* ZrVGe [P4/nmm]: PET-OMAD-S (machine-learned potential) (remark: without LO-TO splitting) highest-frequency Γ mode without LO–TO splitting 289 1/cm
* CrPbInF6 [No. 143]: rVV10 (remark: doubtful) directional harmonic mean hole mass ⟨1/mh*⟩⁻¹ 3.347 m_e
* fluorite-type LuH2 [Fm-3m], +3% shear strain between [001] and [110]: r2SCAN average nearest-neighbor distance ⟨dNN⟩ 2.147 angstrom, shortest center-to-vertex distance in the Lu coordination polyhedron 2.147 angstrom, distance from Lu to its farthest first-shell neighbor 2.178 angstrom
* Sr2Si3Al5 [P-4m2]: PBEsol enthalpy of formation -0.21 eV/atom
* Al4GaBN6 [No. 8]: LDA (remark: doubtful: it includes the strain energy of another functional's geometry) enthalpy of formation -1.45 eV/atom
* tetragonal lanthanum niobate, +1.6% (001) biaxial strain: r2SCAN (remark: without LO-TO splitting) highest-frequency Γ mode without LO–TO splitting 798 1/cm; vs experimental value: unstrained LaNbO4 (monoclinic fergusonite, C2/c): highest zone-centre phonon = 803.4 cm⁻¹ (powder, 300 K, Raman spectroscopy)
* Ga2TeS2 [No. 109]: DD-r2SCANH+SOC calculated energy gap 3.39 eV
* Ba2HfO4 [I4/mmm]: LDA cell volume per atom 16.1 Å³ per atom
* WSnBaO6 [No. 149]: r2SCAN cell volume per atom 15.8 Å³ per atom
* BiYK2S4 [No. 10]: HSE06 shortest center-to-vertex distance in the Y coordination polyhedron 2.766 angstrom, distance from Y to its farthest first-shell neighbor 2.773 angstrom
* WInN3 [No. 11]: PBEsol static dielectric constant κ 25.3
* ZnV5 [No. 65]: r2SCAN+D3(BJ)-ATM cell volume per atom 13.2 Å³ per atom
* Mo4WTa [No. 65]: LDA DOS within ~0.2 eV of EF 0.501 states/eV per atom
* LiNbO2 [P63/mmc], -2% uniaxial strain along [11-20]: AM05 direction-averaged optical dielectric constant 8.448, long-wavelength index of refraction (isotropic average) 2.907
* Al4InP5 [No. 82]: evGW0@r2SCAN calculated energy gap 2.60 eV
* Sn5SiAs6 [No. 8]: r2SCAN+D3(BJ) enthalpy of formation -0.06 eV/atom